Tb3Fe5O12 garnet; r²SCAN; c33: 272 GPa; c44: 75.0 GPa; c66: 75.0 GPa
MgO (space group Fm-3m); optB86b-vdW; c33: 291 GPa; c44: 146 GPa; c66: 146 GPa [measured: C44 = 157.1 GPa (single crystal, 300 K, resonant ultrasound spectroscopy)]
GdVO4 (space group I4_1/amd, no. 141); BEEF-vdW; c33: 273 GPa; c44: 42.3 GPa; c66: 15.3 GPa
cubic FeV2O4; LDA; c33: 279 GPa; c44: 36.9 GPa; c66: 36.9 GPa
InNbO4 (space group P2/c, no. 13); vdW-DF-cx; c33: 274 GPa; c44: 66.1 GPa; c66: 59.5 GPa
GdFe3(BO3)4 (space group R32); r2SCAN+U; c33: 214 GPa; c44: 50.3 GPa; c66: 74.5 GPa
clinopyroxene CaFeSi2O6; LAK; c33: 265 GPa; c44: 66.5 GPa; c66: 39.9 GPa
2H-SnS2; r2SCAN+D4; c33: 25.5 GPa; c44: 8.2 GPa; c66: 49.4 GPa [measured: C33 = 39 GPa (2H (also labelled 1T), trigonal berndtite, single crystal, 295 K, rho*v_L^2 from time-domain Brillouin scattering velocity)]